## β-YSF
r2SCAN results
volume per atom: 19.7 A^3/atom
experiment: volume 19.88 Å³/atom (diffraction)

## orthorhombic Se2 Zr1 (space group Pca2₁)
PBEsol results
volume per atom: 22.5 A^3/atom